CrPt2Sn [Fm-3m] by HSE06 (remark: not the ground state) -> calculated band gap 0.00 eV
Pb4O2TeSe [Amm2] by LDA -> calculated band gap 0.32 eV
V5W2 [R-3m], on the lattice of Ta5W2 by HSE12s+SOC -> calculated band gap 0.00 eV
PtPd3P [C2/m], ε_biax = +1% in the (001) plane by HSE06 -> calculated band gap 0.00 eV
NbW3S4Se4 [P-6m2], -3% biaxial strain in the (0001) plane, other dimensions held by GFN1-xTB (tight binding) -> calculated band gap 0.00 eV
AgTiSnS4 [Imma], uniaxial strain ε = +2% along [001] by HSE06 -> calculated band gap 0.00 eV
BaSrRhGe [R3m] by PBEsol -> calculated band gap 0.00 eV
AgLiWO4 [C2], I-4 ordered phase by CAM-B3LYP -> calculated band gap 7.49 eV
Sc2V3Fe [P6_3/mmc] by HSE06 -> calculated band gap 0.00 eV
Sr2V2O7 [C2/m] by WC -> calculated band gap 3.35 eV; vs lab value: Sr2V2O7 (P-1): band gap = 2.97 eV (powder, UV-visible absorption edge)
TiC [P63/mmc], at 6 GPa by LDA -> calculated band gap 0.00 eV
Ti3FeO6 [Cmc2_1] by r2SCAN -> calculated band gap 0.25 eV
Nb5Mo3 [P4/mmm], uniaxial strain ε = -1.6% along [001] by SOGGA -> calculated band gap 0.00 eV
NdOAt [P4/nmm] by r²SCAN+D3(BJ) -> calculated band gap 0.00 eV
IrCo2RuSi4 [Pmmm], pressure: 15 GPa by PBEsol+DMFT -> calculated band gap 0.00 eV
MgHg3Se3Te [P3m1], +1.5% biaxial strain in the (11-20) plane by r2SCAN -> calculated band gap 0.00 eV
Ni5PdSi3 [Amm2] by HSE06 -> calculated band gap 0.00 eV
Si3C4 [C2/m] by PBEsol -> calculated band gap 0.59 eV
CuNi2In [I-4m2], using the PtNi2In cell parameters by PBEsol -> calculated band gap 0.00 eV
Pb6SnSSe6 [R3m] by HSE06 -> calculated band gap 0.45 eV
MgHgZnCdS4 [Cm] by WC -> calculated band gap 0.96 eV
Hf6CoSe2 [P-62m], uniaxial strain ε = +0.8% along [1-100] by r²SCAN+rVV10 -> calculated band gap 0.00 eV
B7NP6 [I-4m2] by HSE06 -> calculated band gap 1.35 eV
Pd5Ag2Te [I4mm], +2.4% strain along [001], no Poisson relaxation by HSE06 -> calculated band gap 0.00 eV
BaYTi2O6 [P4/mmm] by PBEsol -> calculated band gap 0.00 eV
Hf2TiRu [P4/mmm], ε_biax = +0.75% in the (001) plane by PBEsol -> calculated band gap 0.00 eV
Ca2La2CuAgO8 [Amm2] by r2SCAN -> calculated band gap 0.00 eV
C14H24N2NiO15P4 [C2/c], +2% (001) biaxial strain, out-of-plane dimension fixed by r²SCAN+rVV10 -> calculated band gap 2.95 eV
Pb5SnS6 [P2/m] by HSE12s -> calculated band gap 0.41 eV
Mg2Zn2S2TeSe [Pm] by SCAN -> calculated band gap 1.54 eV
Fe6InGe [P4/mmm], +3% shear, axes [110] and [001] by HSE06 (remark: doubtful: it relaxed to a cell whose proportions differ from the given one's by over 8%) -> calculated band gap 0.00 eV
Al2SiSe [R-3m] by optB86b-vdW -> calculated band gap 0.00 eV